According to LDA, CdSn2As2 (R-3m) ([11-20]–[1-100] shear strain: +1.5%) (remark: without LO-TO splitting) has a highest zone-center phonon frequency of 180 cm⁻¹.
At the PBEsol level, fluorite-type nickel disilicide (under biaxial strain of +2.25% in the (110) plane, other dimensions fixed) (remark: without LO-TO splitting) shows a highest zone-center phonon frequency of 314 cm⁻¹.
According to PBEsol, Ca2Cu4Te3Se (Cm) (remark: without LO-TO splitting) has a highest zone-center phonon frequency of 205 cm⁻¹.
According to PBEsol, LaNiGa5 (P4/mmm) (remark: without LO-TO splitting) has a highest zone-center phonon frequency of 220 cm⁻¹.
According to r2SCAN, α′-CoFe (-2% equibiaxial strain in (111)) (remark: without LO-TO splitting) has a highest zone-center phonon frequency of 302 cm⁻¹.
At the MACE-MPA-0 (machine-learned potential) level, CeOsSi3 (I4mm) (remark: without LO-TO splitting) shows a highest zone-center phonon frequency of 389 cm⁻¹.
At the HSE06 level, Rb2InBiI6 (R3) (remark: without LO-TO splitting) shows a highest zone-center phonon frequency of 109 cm⁻¹.
At the SevenNet-0 (machine-learned potential) level, MgGaPd2 (Fm-3m) (remark: without LO-TO splitting) shows a highest zone-center phonon frequency of 225 cm⁻¹.
At the PBEsol level, brookite titanium dioxide (Pbca) ([100]–[001] shear strain: +6.75%) (remark: without LO-TO splitting) shows a highest zone-center phonon frequency of 849 cm⁻¹. As measured, unstrained TiO2 (rutile, P42/mnm) has a highest zone-centre phonon of 826 cm⁻¹ (Raman-active B2g mode).
According to r2SCAN+D3(BJ), NbMoSe3Te (P3m1) (-1% equibiaxial strain in (0001)) (remark: without LO-TO splitting) has a highest zone-center phonon frequency of 314 cm⁻¹.
At the MEAM (force field) level, CaF2-type platinum dialuminide (uniaxial [001] strain of -3.6%) (remark: without LO-TO splitting) shows a highest zone-center phonon frequency of 401 cm⁻¹.
According to r2SCAN, La6MnZnN2 (I4/mmm) (-1.2% biaxial strain in the (110) plane) (remark: doubtful; without LO-TO splitting) has a highest zone-center phonon frequency of 370 cm⁻¹.
At the r2SCAN level, Sc2InN3 (P-3m1) (-0.5% uniaxial strain along [0001]) (remark: without LO-TO splitting) shows a highest zone-center phonon frequency of 634 cm⁻¹.
According to HISS, V2MoCr (Fm-3m) (under uniaxial strain of +1.5% in the [110] direction, other dimensions fixed) (remark: without LO-TO splitting) has a highest zone-center phonon frequency of 332 cm⁻¹.
According to PBEsol, ZrTiGe (P4/nmm) (remark: without LO-TO splitting) has a highest zone-center phonon frequency of 326 cm⁻¹.
At the PBEsol level, AgCu2AsSe4 (Pmn2_1) (remark: without LO-TO splitting) shows a highest zone-center phonon frequency of 242 cm⁻¹.
According to r2SCAN, Mg3ZnTe4 (P-43m) (remark: without LO-TO splitting) has a highest zone-center phonon frequency of 275 cm⁻¹.
At the r2SCAN level, C49 hafnium disilicide (+1% equibiaxial strain in (010)) (remark: without LO-TO splitting) shows a highest zone-center phonon frequency of 442 cm⁻¹.
According to rev-vdW-DF2, W2Rh (Fd-3m) (remark: without LO-TO splitting) has a highest zone-center phonon frequency of 243 cm⁻¹.
At the PET-OMat-S (machine-learned potential) level, GaAl3P3Sb (Cm) (remark: without LO-TO splitting) shows a highest zone-center phonon frequency of 410 cm⁻¹.
According to PET-OMat-S+D3(BJ) (machine-learned potential), Sb6S3Se2Te4 (Cm) (at 4.5 GPa) (remark: without LO-TO splitting) has a highest zone-center phonon frequency of 260 cm⁻¹.
According to r2SCAN, K2MgZnSTe2 (Cm) (remark: without LO-TO splitting) has a highest zone-center phonon frequency of 392 cm⁻¹.
At the SevenNet-0+D3(BJ) (machine-learned potential) level, SnPtS4 (P-3m1) (remark: without LO-TO splitting) shows a highest zone-center phonon frequency of 303 cm⁻¹.
At the HSE06 level, Ba2Au (P-3m1) ([11-20]–[0001] shear strain: +3%) (remark: without LO-TO splitting) shows a highest zone-center phonon frequency of 82 cm⁻¹.
At the PBEsol level, CaAuGe (P-6m2) (cell parameters taken from BaAuGe) (remark: without LO-TO splitting) shows a highest zone-center phonon frequency of 171 cm⁻¹.
At the PET-OMAD-S (machine-learned potential) level, PtPdIn (C2/m) ([010]–[001] shear strain: +5.4%) (remark: without LO-TO splitting) shows a highest zone-center phonon frequency of 193 cm⁻¹.
According to rVV10, Ca2Ge4AsP3 (Pm) (+2.25% shear strain between [010] and [001]) (remark: without LO-TO splitting) has a highest zone-center phonon frequency of 294 cm⁻¹.
At the SevenNet-l3i5 (machine-learned potential) level, silica (P6_322) (remark: without LO-TO splitting) shows a highest zone-center phonon frequency of 1219 cm⁻¹. As measured, SiO2 (rutile (stishovite), P42/mnm) has a highest zone-centre phonon of 967 cm⁻¹ (Raman scattering).
At the PBEsol level, Al2B3N5 (R3m) (at 10 GPa) (remark: without LO-TO splitting) shows a highest zone-center phonon frequency of 1241 cm⁻¹.
At the r2SCAN level, Mg3Hf2TiIr3Al3 (Imm2) (+1.5% equibiaxial strain in (001)) (remark: without LO-TO splitting) shows a highest zone-center phonon frequency of 385 cm⁻¹.
At the HSE06 level, Ag2TeI4 (I4/m) (remark: without LO-TO splitting) shows a highest zone-center phonon frequency of 131 cm⁻¹.
At the HSE06+D3(BJ) level, Sr2SnI6 (C2/m) (under biaxial strain of +3% in the (001) plane, other dimensions fixed) (remark: without LO-TO splitting) shows a highest zone-center phonon frequency of 143 cm⁻¹.